DFT results

| crystal | symmetry | case | method | atomic volume [Å³ per atom] | experiment |
|---|---|---|---|---|---|
| K2TeOF4 | Cmcm | - | DFT (r2SCAN) | 17.3 | volume 17.95 Å³/atom (diffraction) |
| Na2PNO6 | Pm, No. 6 | - | AM05 | 14.3 | - |
| Si3GeSn2 | Imm2 | +1.6% uniaxial strain along [001] | DFT (r2SCAN) | 25.1 | - |
| MgZnO2 | P3m1, No. 156 | (0001) in-plane biaxial strain of +2.4% | DFT (PBE) | 12.5 | - |
| CdZn3S3Se | P3m1, No. 156 | (0001) in-plane biaxial strain of +1.5% | PET-OMat-S (machine-learned potential) | 23.0 | - |
| HfMoCN | P3m1 | - | PET-OMat-S (machine-learned potential) | 11.0 | - |
| calcite-type GaBO3 | - | (0001) in-plane biaxial strain of +2% | MACE-MPA-0 (machine-learned potential) | 9.2 | unstrained GaBO3 (R-3c): volume 8.53 Å³/atom (100 K, diffraction) |
| ScGaO3 | Cm, No. 8 | - | PET-OMAD-S+D3(BJ) (machine-learned potential) | 10.9 | - |
| HgZnTe2 | P-4m2, No. 115 | - | DFT (PBEsol) | 30.9 | - |
| GeSi3O8 | Pmmm, No. 47 | - | vdW-DF-cx | 8.4 | - |
| InYTe3 | Cc, No. 9 | - | DFT (PBE) | 37.5 | - |
| CsRbBa2I6 | P4/mmm | at 2 GPa | PET-MAD-S 1.6 (machine-learned potential) | 53.1 | - |
| Cu2GaAlO4 | P-3m1 | - | SevenNet-l3i5 (machine-learned potential) | 10.8 | - |
| Bi2SbTe3 | P3m1, No. 156 | (0001) in-plane biaxial strain of +2% | PET-OMAD-S+D3(BJ) (machine-learned potential) | 31.2 | - |
| Ti3TaNb4Ru8 | P4mm, No. 99 | (100) in-plane biaxial strain of -0.5% | DFT (r2SCAN) | 15.2 | - |
| NaAgLu2O4 | I-4m2, No. 119 | - | AM05 | 13.3 | - |
| CrMnGe | Ima2, No. 46 | - | DFT (PBE) | 13.5 | - |
| RbKTe3 | Cmc2_1, No. 36 | - | DFT (r2SCAN) | 40.3 | - |
| Li8PbO6 | R-3 | - | DFT (PBEsol) | 9.2 | volume 9.24 Å³/atom (diffraction) |
| Sb | Pm-3m | - | PBE+D3(BJ) | 28.5 | volume 31.55 Å³/atom (diffraction) |
| westerveldite (FeAs) | - | (100) in-plane biaxial strain of +1.5% | DFT (PBEsol) | 13.1 | unstrained FeAs (Pnma): volume 13.81 Å³/atom (diffraction) |
| TiTa2Si6 | C222, No. 21 | - | PET-OMat-S (machine-learned potential) | 14.5 | - |
| Ca2PH | P-6m2, No. 187 | pressurized to 6 GPa | optB88-vdW | 23.5 | - |
| Fe4Co3Pt | Cmmm | - | EAM (force field) | 11.4 | - |
| MgCu2-type SrAl2 | Fd-3m | - | vdW-DF-cx | 23.2 | - |
| RbAu | Pm-3m, No. 221 | (001) in-plane biaxial strain of +1.5% | PET-OMat-S (machine-learned potential) | 37.7 | unstrained RbAu (Pm-3m): volume 34.64 Å³/atom (diffraction) |
| LaCr4Cu3O12 | Immm, No. 71 | - | PBE+U | 10.3 | - |
| Hg3Sb2P4 | P-43m | - | DFT (PBEsol) | 26.1 | - |
| Al2AsP | R3m | - | PET-OMat-S (machine-learned potential) | 22.2 | - |
| InGa3N4 | Pm, No. 6 | ε_[010] = +1%, uniaxial | GFN1-xTB (tight binding) | 14.0 | - |
| LuAl3N4 | P3m1, No. 156 | - | DFT (r2SCAN) | 11.9 | - |
| FeZn3C4 | Immm, No. 71 | pressurized to 12 GPa | LAK | 9.6 | - |